When tetragonal Ga2Nb3 (P4/mbm) is calculated with LDA, the volume is 16.0 Å³ per atom. When Ga2Nb3 (P4/mbm) is measured, the volume is 16.77 Å³/atom (diffraction).